DFT results

Q: What does SOGGA give for CaSn2 [P-3m1]?
A: The V/N is 29 A^3/atom.

Q: What does OFR2 give for delafossite LaCuO2 [R-3m]?
A: The V/N is 18 A^3/atom.
As measured, it has a volume of 18.10 Å³/atom (diffraction).

Q: What does HSE06 give for SmCu2Ge2 [I4/mmm] (remark: not the ground state)?
A: The net magnetization is 1.2 μ_B/atom.

Task: estimate the HSE06 result for Al2InGa2As5 [Cm] (+1.2% biaxial strain in the (010) plane).
Answer: lowest zone-center optical phonon frequency (negative if imaginary) 58.56 1/cm

Task: estimate the LAK result for InBiTe2 [R3m].
Answer: theoretical Eg (direct) 0.585 eV

Q: What does r2SCAN give for MgPbSn2Te4 [P2/m] (+4.5% biaxial strain in the (001) plane)?
A: The lattice constant a is 8.066 Å, the b lattice parameter is 4.681 Å, the c-axis lattice parameter is 7.507 Å, the theoretical density is 6.142 g/cm³, the mean nearest-neighbor separation is 3.163 Å and the distance from lead to the closest atom in its first coordination shell is 3.232 Å.

Task: estimate the HISS result for Ca2Co3Au [R-3m] (+2% biaxial strain in the (10-10) plane).
Answer: density of states N(E) averaged over approximately EF ± 0.2 eV 0.285 states/eV per atom, spin polarization around the Fermi energy 5.84 %, max. atomic spin moment ms 1.942 μ_B, energy difference ΔE with respect to the unstrained lattice 5.626 meV atom⁻¹ and ⟨σ∥⟩ (tension positive) 2.222 GPa

Task: estimate the PBEsol result for Cd5S2Te3 [I-4m2].
Answer: elastic stiffness c13 41.76 GPa, elastic stiffness c33 55.05 GPa, elastic stiffness c44 20.34 GPa, isotropic Poisson ratio (VRH) 0.359, longitudinal acoustic velocity (polycrystalline average) 3.488 km/s and transverse wave speed cT in a polycrystalline solid 1.634 km/s

Q: What does HSE06 give for KMgCuSe2 [P2/c] (at 6 GPa)?
A: The theoretical Eg (direct) is 2.847 eV.

Task: estimate the HSE06 result for HgMg3Te4 [P-43m].
Answer: theoretical bandgap energy 2.0 eV

Task: estimate the PET-OMat-S (machine-learned potential) result for GeSb2Se2Te2 [R-3m] (remark: without LO-TO splitting).
Answer: top zone-centre optical mode 180 1/cm

Task: estimate the r2SCAN result for Hf2PdCu2 [I4/mmm].
Answer: elastic stiffness c33 180.7 GPa, elastic stiffness c44 46.29 GPa and isotropic Poisson ratio (VRH) 0.417

Task: estimate the MACE-MPA-0 (machine-learned potential) result for Sr3MgCo2O6 [C2] (remark: not the ground state).
Answer: VRH shear modulus G 28.47 GPa, Young's modulus (Voigt–Reuss–Hill average) 76.29 GPa, Γ-point frequency of the computational cell's topmost phonon branch 571.7 1/cm, E_mix (ref. SrMgO2 and SrCoO2, both P3121) 9.704 meV atom⁻¹, isotropic Poisson ratio (VRH) 0.340 and longitudinal acoustic velocity (polycrystalline average) 5.149 km/s

Q: What does LDA give for LaZn2InGe [Imm2]?
A: The V/N is 20 A^3/atom.

Task: estimate the r²SCAN+D3(BJ) result for TaNbTiSnS8 [P-1].
Answer: V/N 21 A^3/atom

Q: What does N12 give for ZrTi2InC [P4/mmm]?
A: The density of states N(E) averaged over approximately EF ± 0.2 eV is 0.766 states/eV per atom.

Q: What does mBEEF give for Mo3Ge2Sn [P3m1]?
A: The density of states N(E) averaged over approximately EF ± 0.4 eV is 0.574 states/eV per atom, the spin polarization around the Fermi energy is -2.47 % and the max. atomic spin moment ms is 2.721 μ_B.

Q: What does LDA give for HfZr2S4Se2 [Cm]?
A: The V/N is 22 A^3/atom.

Q: What does HSE06 give for Rb2MnI4 [I4/mmm] (-0.75% biaxial strain in the (001) plane)?
A: The V/N is 44 A^3/atom.

Q: What does PBEsol give for YIrP2 [I-4m2] (on the lattice of YNiP2)?
A: The lowest zone-center optical phonon frequency (negative if imaginary) is 135.2 1/cm.

Q: What does LDA give for SrCa2SSe2 [Immm] (-2.4% biaxial strain in the (001) plane)?
A: The V/N is 24 A^3/atom.

Q: What does HISS+SOC give for white tin (Sn) (-3% uniaxial strain along [110])?
A: The density of states N(E) averaged over approximately EF ± 0.2 eV is 0.396 states/eV per atom and the mean Fermi speed is 14.44 10⁵ m/s.

Q: What does LDA give for ScCu2NiB [P4/mmm]?
A: The V/N is 12 A^3/atom.

Q: What does rev-vdW-DF2 give for Te2PtS6 [C2/m]?
A: The formation enthalpy is -0.2 eV per atom.